Compound; Space group; Case; Theory; Theoretical energy band gap [eV]; observed
In2Al3PAs4; I-4m2, tetragonal; at 6 gigapascals; r2SCAN; 1.56; -
Ca2SiF8; C2/m, monoclinic; -; HSE06; 9.56; -
delafossite InCuO2; R-3m; -; HSE06; 1.68; -
Ag2CdGeSe2Te2; C2, monoclinic; -; M06-SX; 0.86; -
CdPd5As; P4/mmm; -; LDA; 0.00; -
KBe2BO3F2; R32; -0.75% biaxial strain in the (10-10) plane; MN12-SX; 7.74; unstrained KBe2BO3F2 (R32): optical gap = 9.7 eV (7 K, lowest)
VIr2Zn; P4/mmm, tetragonal; -; SCAN; 0.00; -
Ag2Ga2SSe3; C2, monoclinic; +1.6% biaxial strain in (001), no Poisson relaxation; HSE06; 1.50; -
rhombohedral LaGaO3; -; (0001) plane strained biaxially by +2.4%; r2SCAN; 3.95; unstrained LaGaO3 (orthorhombic perovskite, Pnma): band gap = 4.4 eV
4Hb-TaS2; -; (0001) plane strained biaxially by +0.5%; rVV10; 0.00; -
Zn4As2IBr; I-4, tetragonal; +1.6% biaxial strain in (100), no Poisson relaxation; HSE06; 2.09; -
In4NSbAs2; Pm, monoclinic; -; PBEsol; 0.00; -